{"formula": "VMgLiO4", "sg": "R-3", "xc": "r2SCAN+U", "theoretical direct band gap [eV]": 4.23, "expt.": "VMgLiO4 (Cmcm): band gap 3.43 eV (powder, UV-Vis diffuse reflectance)"}
{"formula": "W2O9B2", "sg": "R32", "xc": "r2SCAN+D4", "atomic volume [Å³/atom]": 12}
{"formula": "Sn2CaSb2", "sg": "R-3m", "xc": "r²SCAN", "net magnetic moment μ [μ_B/atom]": 0.0}
{"formula": "W18ReS35", "sg": "P3m1", "xc": "r2SCAN+rVV10", "atomic volume [Å³/atom]": 18}
{"formula": "MgMnO3", "sg": "R3c", "xc": "HSE06", "heat of formation [eV per atom]": -2.1}
{"formula": "CdPtMn(013) surface", "sg": "Imm2", "xc": "r²SCAN", "surface energy per unit area [J m-2]": 1.2}
{"formula": "TlAuTe2", "sg": "Cmcm", "xc": "HSE06", "net magnetic moment μ [μ_B/atom]": 0.0}
{"formula": "Ge2WO2F6", "sg": "Pc", "xc": "derived from HSE06, and from the study of self-trapping (r2SCAN+rVV10, with the carrier's self-interaction removed), with any spin-orbit correction", "theoretical bandgap with any SOC correction, minus the depth of the hole polaron level [eV]": 1.13}
{"formula": "trivanadium heptoxide", "sg": "C2/m", "xc": "r²SCAN", "ρ_calc [g/cc]": 3.78, "ΔE vs. competing phases [meV/atom]": 19, "energy of cohesion [eV per atom]": 5.90, "DOS at the Fermi level [per eV per atom]": 0.11, "expt.": "V3O7 (C2/c): density 3.61 g/cm³"}
{"formula": "NiLaN3", "sg": "C2/m", "xc": "r²SCAN", "net magnetic moment μ [μ_B/atom]": 0.0}
{"formula": "Co4Mn2BaGe2", "sg": "P4/mmm", "xc": "r²SCAN", "bulk modulus K [GPa]": 75}
{"formula": "Zn3HgTe4", "sg": "I-42m", "case": "H_i", "xc": "the study of a defect (r2SCAN+rVV10, against HSE06's band edges)", "defect formation enthalpy at mid-gap EF under the growth conditions most favourable to the defect [eV]": 1.93}
{"formula": "monoclinic strontium orthosilicate", "xc": "a search for hops corrected in HSE06 (with a learned potential, which alone relaxed some or all structures)", "HSE06 migration barrier of interstitial H along the lowest-energy path [eV]": 0.61}
{"formula": "Pt3ReMo2", "sg": "Pmma", "xc": "PBEsol", "bulk modulus K [GPa]": 321}
{"formula": "Pa4N5Te3", "sg": "I4/mmm", "xc": "r²SCAN", "net magnetic moment μ [μ_B/atom]": 0.0}
{"formula": "CrVO3", "sg": "R3c", "xc": "HSE06", "atomic volume [Å³/atom]": 10}
{"formula": "WMoO6", "sg": "P21/c", "xc": "HSE06", "theoretical direct band gap [eV]": 2.88}
{"formula": "TaTiN2", "sg": "P4/mmm", "xc": "r²SCAN", "bulk modulus K [GPa]": 327}
{"formula": "WZn4N4Te", "sg": "I-4", "case": "neutral v_Zn, Zn-rich", "xc": "r²SCAN", "formation energy E_f [eV]": 2.4}
{"formula": "WHfGa2Sr4O12", "sg": "P4/m", "case": "neutral v_O, O-rich", "xc": "r²SCAN", "formation energy E_f [eV]": 5.5}
{"formula": "ZnPt5IrMg5(132) surface", "sg": "Imm2", "xc": "RPBE", "hydrogen adsorption energy calculated with the RPBE functional [eV]": -0.79, "ΔE_OH* (RPBE) [eV]": -0.90, "energy of adsorption of H minus that of OH using the Hammer–Hansen–Nørskov revised PBE (RPBE) functional [eV]": 0.11}
{"formula": "BeCuAgSiTe4", "sg": "I-4", "xc": "HSE06", "theoretical direct band gap [eV]": 0.98, "bandgap calculated with spin–orbit coupling (SOC) [eV]": 0.60, "ρ_calc [g/cc]": 5.59, "ΔE vs. competing phases [meV/atom]": 52}
{"formula": "AcO", "sg": "P-3m1", "xc": "r2SCAN+rVV10", "heat of formation [eV per atom]": -3.0}
{"formula": "WTi3C4(021) surface", "sg": "Cmmm", "case": "slab: large", "xc": "r²SCAN", "hydrogen adsorption energy calculated with the r²SCAN functional [eV]": 0.05, "sulfur adsorption energy calculated with the r²SCAN functional [eV]": -0.69, "r²SCAN adsorption energy difference ΔE_H* − ΔE_S* [eV]": 0.74}
{"formula": "Fe3Mn8H22", "sg": "P-43m", "xc": "r²SCAN", "ρ_calc [g/cc]": 4.41, "ΔE vs. competing phases [meV/atom]": 49, "energy of cohesion [eV per atom]": 2.81}
{"formula": "Al8Cu3Co5", "sg": "Pm-3m", "xc": "r²SCAN", "bulk modulus K [GPa]": 156}
{"formula": "Sc8C5", "sg": "C2/m", "xc": "r²SCAN", "heat of formation [eV per atom]": -0.6}
{"formula": "rhombohedral LaGaO3", "sg": "R-3c", "xc": "r²SCAN", "theoretical Eg [eV]": 4.4, "expt.": "LaGaO3 (orthorhombic perovskite, Pnma): band gap 4.4 eV"}
{"formula": "GaInS2", "sg": "I4/mcm", "xc": "r²SCAN", "heat of formation [eV per atom]": -0.7}
{"formula": "Ti2HfO6", "sg": "Pbcn", "xc": "r2SCAN+U", "elastic shear modulus [GPa]": 74, "modulus of elasticity in tension [GPa]": 192}
{"formula": "Ni3Th7", "sg": "P63mc", "xc": "r²SCAN", "bulk modulus K [GPa]": 75}
{"formula": "Al2Si2O7", "sg": "C2/m", "xc": "HSE06", "atomic volume [Å³/atom]": 10}